Compound & Symmetry & Case & observed & Theory & Remark & Result \\
\hline
zinc-blende gallium phosphide & #216 & - & bulk modulus = 88.3 GPa & PBE+rVV10L & - & bulk modulus 80 GPa \\
CdClI2Mg2P & #123 & under uniaxial strain of +2% in the [001] direction & - & PBE & - & lattice constant a 5.660 Å; lattice constant c 5.967 Å; density 4.180 g/cm³; mean distance to the nearest neighbour 2.830 Å; shortest distance from Cl to its first shell of neighbours 2.830 Å; longest distance from Cl to its first shell of neighbours 2.830 Å \\
simple cubic Bi & Pm-3m & - & Bi (R-3m): volume = 35.38 Å³/atom (diffraction) & RPBE+D3 & - & volume 34 Å³ per atom \\
Pt2Ge & P63/mmc & at 3 GPa & - & PBEsol & - & density of states within about 0.2 eV of the Fermi level 0.556 states/eV per atom \\
Ga2PAs & Pmn21 & +2% biaxial strain in the (001) plane, other dimensions held & - & PET-OMat-S (machine-learned potential) & - & energy relative to the unstrained cell 8.057 meV/atom; mean in-plane stress, positive in tension 2.777 GPa \\
AgBGe & #194 & - & - & LDA & - & density of states within about 0.2 eV of the Fermi level 0.152 states/eV per atom \\
YNbO4 & P-4m2 & at 10 GPa & YNbO4 (C2/c) at ambient pressure: volume = 12.22 Å³/atom (diffraction) & PBEsol & - & volume 11 Å³ per atom \\
B2LiNaO4 & #82 & - & - & PBE & - & volume 8 Å³ per atom \\
GST124 (GeSb2Te4) & - & sheet & - & LDA & - & electron affinity 4.3 eV \\
RuNi & P3m1 & - & - & revPBE & - & density of states within about 0.2 eV of the Fermi level 1.316 states/eV per atom \\
CrTe2 & - & sheet & - & LDA & - & work function 5.1 eV \\
HfSSe & #186 & - & - & PBE+D3(BJ) & doubtful & density of states within about 0.2 eV of the Fermi level 0.105 states/eV per atom \\
NbO5Ta & #10 & - & - & MS2 & - & theoretical band gap 1.9 eV \\
cubic zinc telluride & - & - & band gap = 2.3 eV (zincblende) & r²SCAN & - & theoretical band gap 1.7 eV \\
Li2TaNbO6 & R-3 & +1.5% uniaxial strain along [1-100] & - & HSE06@PBE & - & theoretical smallest direct gap 4.795 eV \\
Al2Ni & #139 & (001) plane strained biaxially by -1% & - & PBEsol & - & theoretical band gap 0.0 eV \\
molybdomenite (lead selenite) & - & +1.6% biaxial strain parallel to (001), zero out-of-plane strain & - & rVV10 & - & energy relative to the unstrained cell 3.324 meV/atom; mean in-plane stress, positive in tension 1.892 GPa \\
BiI2S2Sb & #31 & under uniaxial strain of +0.5% in the [100] direction & - & PBE+D3(BJ) & - & energy relative to the unstrained cell 0.110 meV/atom; uniaxial stress, positive in tension 0.238 GPa \\
alpha-cristobalite-like carbon dioxide & #92 & - & CO2 (Pa-3): bulk modulus = 6.35 GPa (150 K, adiabatic) & PET-OMat-S+D3(BJ) (machine-learned potential) & - & bulk modulus 131 GPa \\
AgF7Ni2 & #15 & - & - & PBE+U & - & energy of formation -1.8 eV per atom \\
CsHSO4 & P21/c & - & volume = 16.31 Å³/atom (diffraction) & PET-OMAD-S (machine-learned potential) & - & volume 16 Å³ per atom \\
FeNi & #166 & - & Fe0.5Ni0.5 (alloy, Fm-3m): saturation moment per atom = 1.69 μB (experimental value quoted from Swartzendruber et al.) & PBEsol & - & net moment 1.6 μB per atom \\
Eu2Ga10Pt & #139 & - & - & PBE+U & - & net moment 0.0 μB per atom \\
2H-tungsten diselenide & - & - & band gap = 1.2 eV (n-type) & r²SCAN+rVV10 & - & theoretical band gap 1.1 eV \\